Computed values

When rock-salt magnesium sulphide in Fm-3m, no. 225 (-1% biaxial strain in the (001) plane) is calculated with LDA (remark: without LO-TO splitting), the highest phonon wavenumber at q = 0 (without LO–TO splitting) is 277 cm^-1. Experimentally, unstrained MgS (Fm-3m) has a highest zone-centre phonon of 240 cm⁻¹ (infrared spectroscopy).

We ran GGA-PBE on Ga2S2Te in I41md, no. 109 and found that its calculated minimum vertical band gap is 2.052 eV.

We ran GGA-PBEsol on Li2TaNbO6 in R3 (+1.2% uniaxial strain along [11-20]) and found that its mean transverse normal strain is -0.243 %.

We ran rigid-ion Morse (force field) on B3 zinc(II) oxide (-1.5% biaxial strain in the (111) plane) (remark: without LO-TO splitting) and found that its highest phonon wavenumber at q = 0 (without LO–TO splitting) is 497 cm^-1. Measurements on unstrained ZnO (P63mc) find a highest zone-centre phonon of 551.7 cm⁻¹ (single crystal, 10 K, inelastic neutron scattering).

We ran GGA-PBEsol on SbSe2F in P42/mmc and found that its ρ_calc is 3.865 g cm⁻³, its average nearest-neighbor distance is 2.510 Å, its lattice parameter a is 4.942 Å, its cell length c is 10.51 Å and its avg. NN distance at the Se site (2 neighbors) is 2.549 Å.

We ran GGA-PBE on BiMg2 in P6/mmm, no. 191 and found that its atomic volume is 26.4 Å3/atom.

We ran GGA-PBEsol on Mo3Ni in P2/m, no. 10 (on the lattice of WMo3) and found that its D(E) averaged from about 0.2 eV below to about 0.2 eV above EF is 1.087 states/eV per atom and its mean Fermi velocity ⟨vF⟩ is 2.963 10⁵ m/s.

When InGa3Al2N6 in P3m1 is calculated with PET-OMAD-S (machine-learned potential), the Voigt–Reuss–Hill shear modulus is 91.09 GPa, the VRH Young's modulus is 232.7 GPa, the elastic stiffness c11 is 304.4 GPa, the elastic stiffness c12 is 119.3 GPa, the elastic stiffness c13 is 92.06 GPa and the elastic stiffness c33 is 354.2 GPa.

We ran GGA-PBE on CoFeB in Amm2, no. 38 (-1.5% uniaxial strain along [100]) and found that its net magnetization is 0.95 μ_B/atom.

When HfSi5Ge5C in Cm is calculated with PET-OMAD-S (machine-learned potential), the Voigt–Reuss–Hill shear modulus is 35.63 GPa, the VRH Young's modulus is 94.16 GPa, the Hill-averaged Poisson ratio is 0.322, the speed of sound (longitudinal, polycrystalline) is 5.306 km s⁻¹, the transverse wave speed cT in a polycrystalline solid is 2.721 km s⁻¹ and the Debye temperature from elastic constants is 334.5 K.

When CuAu-type GaInAs2 (+1.6% biaxial strain in the (001) plane) is calculated with GGA-PBEsol (remark: without LO-TO splitting), the highest phonon wavenumber at q = 0 (without LO–TO splitting) is 232 cm^-1.

We ran GW (G0W0@PBE) on tetragonal zirconium oxide sulfide and found that its calculated minimum vertical band gap is 1.796 eV.

When ReTi in Cmmm, no. 65 is calculated with LDA, the lowest optical-branch frequency at the BZ center (negative for an imaginary mode) is 217.4 cm^-1.

When L11 CuPt in R-3m, no. 166 is calculated with GGA-PBE, the atomic volume is 14.1 Å3/atom.

We ran GGA-PBEsol on ScGa2BN4 in Pm, no. 6 (on the lattice of Ga2AlBN4) (remark: doubtful) and found that its hole effective mass (harmonic mean over directions) is 2.506 mₑ.

When GeSiO4 in P21212, no. 18 is calculated with GGA-PBEsol, the electron effective mass m* is 0.33 mₑ.